Calculated properties

| crystal | space group | theory | remark | result | expt. |
|---|---|---|---|---|---|
| Pd2RhSc4Zn | R-3m, #166 | r2SCAN meta-GGA | - | DOS(EF) 0.56 per eV per atom | - |
| MnMoO3(SeO3)·H2O | P-1, #2 | HSE06 hybrid DFT | - | calculated E_gap 2.6 eV | - |
| Ir5Pd | Cmmm, #65 | r2SCAN meta-GGA | - | CIELAB lightness L* 90; color coordinate a* 1; yellowness (b*) 1; chroma (C*ab) 2 | - |
| MoNiV | P4/nmm, #129 | r2SCAN meta-GGA | - | distance between the nearest vanadium and nickel atoms 2.47 Å; Mo–Mo nearest-neighbor distance 2.67 Å | - |
| Ba2SrO3 | P-3m1 | r2SCAN meta-GGA | - | electron effective mass 0.53 mₑ | - |
| O6SrWZr | P-31c, #163 | r2SCAN meta-GGA | - | basal-plane hole effective mass 3.5 mₑ; hole eff. mass (c direction) 3.2 mₑ | - |
| Cu3O11V2 | C2/m, #12 | r2SCAN meta-GGA | - | effective electron mass in the b direction 0.99 mₑ; a-axis electron effective mass 3.3 mₑ | - |
| CaN6Re2Sr3 | P-3m1, #164 | r2SCAN meta-GGA | elastically unstable | C11 133 GPa; C12 58.6 GPa; C13 43.1 GPa; C33 116 GPa; C44 -16.7 GPa; C14 -16.2 GPa | - |
| C2H10N2Nd2O16S4 | P-1, #2 | r2SCAN+rVV10 | - | cell volume per atom 10 Å^3/atom | volume 10.55 Å³/atom (293 K, diffraction) |
| Y3AsTe3 | P63/m | r2SCAN+rVV10 | - | formation energy -1.6 eV atom⁻¹ | - |
| Br6RbSnTm | P312, #149 | HSE06 hybrid DFT | 4f levels left out | calculated lowest direct bandgap 4.26 eV; calculated band gap with SOC 4.01 eV; calculated min. direct gap (incl. SOC) 4.01 eV | - |
| PtVZr2 | P4/mmm, #123 | r2SCAN meta-GGA | - | cell volume per atom 19 Å^3/atom | - |